DFT results

| Formula | Symmetry | Case | measured | Theory | Calculated band gap [eV] |
|---|---|---|---|---|---|
| orthorhombic Li2PdS2 (lithium palladium sulfide) | Cmc2_1 | - | - | DD-RSH-CAM | 1.9 |
| Co3Cu2AgSb6 | R-3 | - | - | OFR2 | 0.0 |
| trigonal Nb2W2S7Te | P3m1 | - | - | PBEsol+DMFT | 0.0 |
| NbCo8 | I4/mmm | - | - | DFT (r2SCAN) | 0.0 |
| hexagonal Cd6Se5S | P-62m | - | - | hybrid DFT (HSE06) | 0.8 |
| monoclinic AgCNS | C2/c | uniaxially strained by -1.5% along [100] | AgCNS (C2/c): band gap 3.4 eV (powder, nanostructure, diffuse reflectance) | hybrid DFT (HSE06) | 3.5 |
| orthorhombic Al8P5Bi3 | Amm2 | - | - | DD-r²SCANH | 0.9 |
| monoclinic Ta-W compound Ta6W | C2/m | - | - | TASK | 0.0 |